First-principles data

We ran DFT-r2SCAN on the (0001) surface of hexagonal HfZr2 in P6/mmm and found that its surface energy is 2.1 J/m2.
When monoclinic ordered Mg0.8Zn0.2O in C2/m is calculated with G0W0 with the Bethe-Salpeter equation (from r2SCAN), the energy of the lowest direct exciton by G0W0 and the Bethe-Salpeter equation is 6.43 eV and the calculated binding energy of the exciton that the optical gap counts is 0.65 eV.
When Be16Si16BiAs31 in C2 is calculated with DFT-r2SCAN, the electron mass in the lightest direction is 0.35 mₑ, the electron mass in the heaviest direction is 0.57 mₑ, the electrons' distance to the next band at their edge is 0.07 eV, the electrons' least distance to the next band, among the states near their edge is 0.04 eV, the distance from the electrons' edge to the other spin's is 0.00 eV and the hole mass in the lightest direction is 0.25 mₑ.
When In2TeSe in Pm is calculated with DFT-r2SCAN, the volume is 34 Å³/atom.
We ran r2SCANh on monoclinic Rb16Li8GaAl7H48 in C2/m and found that its calculated band gap is 3.4 eV.
We ran r2SCAN+rVV10 on the (001) surface of orthorhombic Ca3CuAg in Pmc21 and found that its surface energy is 0.8 J/m2.
When δ-Al(OH)3 is calculated with DFT-HSE06, the magnetic moment is 0.0 μB/atom.
We ran r2SCAN+rVV10 on an interstitial copper atom in orthorhombic Hg2BeTe3 in Cmc21 and found that its volume that one added Cu atom takes up is 18.0 Å³ and its change of the cell's net moment with one Cu atom added is 0.00 μB.
When the (10-12) surface of hexagonal Zr2GeTe in P63/mmc is calculated with DFT-r2SCAN, the work function is 3.3 eV.
When the (001) surface of Sr3Ga2O6 in P21 is calculated with DFT-r2SCAN, the ionization potential is 5.1 eV.
We ran the study of doping limits (r2SCAN+rVV10, against HSE06's band edges) on orthorhombic MgCd2Se2S in Cmc21 and found that its n-type doping limit below the conduction-band bottom is -0.55 eV, its p-type doping limit above the valence-band top is 0.00 eV and its lower doping limit is -0.55 eV.
When tetragonal KMgBi in P4/nmm is calculated with DFT-r2SCAN, the energy of the cheapest swap of two unlike atoms is 2.71 eV.
We ran r2SCAN+rVV10 on orthorhombic PbDy4Te3 in Cmmm and found that its density is 8.80 g/cm³, its energy above competing phases is 7 meV/atom and its states at Fermi level is 0.37 per eV per atom.
When the (001) surface of tetragonal Ag2HgGeSe4 in I-42m is calculated with DFT-r2SCAN (remark: on (001), next to Ag and Se), the barrier to splitting gaseous H2 in r2SCAN is 1.632 eV, the energy of H2's fragments side by side in r2SCAN is 1.54 eV and the transition-state energy for splitting H2 in r2SCAN is 1.63 eV.
In experiments on PtTe2 (P-3m1), the density is 10.16 g/cm³ (moncheite). When PtTe2 in P-3m1 is calculated with r2SCAN+rVV10, the density is 9.97 g/cm³, the cohesive energy is 4.14 eV/atom and the states at Fermi level is 0.403 per eV per atom.
We ran DFT-r2SCAN on Fe3B2 in P4/mbm and found that its energy of the cheapest swap of two unlike atoms is 3.53 eV.
We ran DFT-HSE06 on CuSbS in Pnma and found that its calculated least direct gap is 0.79 eV, its calculated band gap with spin-orbit coupling is 0.66 eV, its density is 5.26 g/cm³ and its energy above competing phases is 13 meV/atom.
Experiment gives Ba2BiTaO6 (R-3) a band gap of 3.2 eV (film, 40 nm, optical absorption). We ran G0W0 with spin-orbit coupling on Ba2BiTaO6 in C2/m and found that its calculated band gap is 3.3 eV.
When monoclinic MnGaF5 in C2/c is calculated with r2SCAN+rVV10, the volume is 13 Å³/atom.
We ran DFT-r2SCAN on the (100) surface of triclinic LaCuW2O8 in P-1 and found that its surface energy is 0.5 J/m2.
When the (01-12) surface of rhombohedral In2(CN2)3 in R-3c is calculated with band alignment in G0W0 (on r2SCAN's bands), the ionisation energy by G0W0 at the most stable face is 7.96 eV and the electron affinity by G0W0 at the most stable face is 3.69 eV.
When the (001) surface of monoclinic CuNbTe2 in Pm is calculated with r2SCAN+rVV10, the surface energy is 0.6 J/m2.
When the (01-15) surface of rhombohedral Y2Fe3Al in R-3m is calculated with DFT-r2SCAN, the work function is 3.3 eV.
When SrGa2Br6 in P42/m is calculated with DFT-r2SCAN, the formation energy is -1.4 eV/atom.
We ran DFT-PBEsol on the (102) surface of tetragonal Hf4NiGa in P4/mcc (ISPIN = 1) and found that its work function is 3.7 eV.
We ran DFT-r2SCAN on tetragonal Nb4Ni4Si7 in I4/mmm and found that its formation energy is -0.7 eV/atom.
When the (001) surface of Tb5SiSe5 in C2/m is calculated with r2SCAN+rVV10, the work function is 4.1 eV.
When nitrogen substituting for oxygen in CdI2-type NiO2 is calculated with the study of a defect (r2SCAN+rVV10, against HSE06's band edges), the defect's formation energy in mid-gap, under the growth that favours it is 4.52 eV.
When a neutral oxygen vacancy in orthorhombic FeAlTiO5 in Cmc21 (O-rich growth conditions) is calculated with r2SCAN+U, the formation energy is 3.5 eV.
Measurements on CaNiSi2O6 (C2/c) find a volume of 10.88 Å³/atom (diffraction). When CaNiSi2O6 clinopyroxene is calculated with r2SCAN+U, the volume is 11 Å³/atom.
When silver substituting for magnesium in tetragonal ordered Mg0.4Cd0.6Se in I-4m2 is calculated with r2SCAN+rVV10, against HSE06's band edges, the defect's acceptor level, above the valence-band top is 0.98 eV and the defect's deepest level, from the nearer band edge is 0.98 eV.
As measured, CuInS2 (I-42d) has a formation enthalpy of -221.7 kJ/mol. We ran r2SCAN+rVV10 on roquesite (CuInS2) and found that its formation energy is -0.6 eV/atom.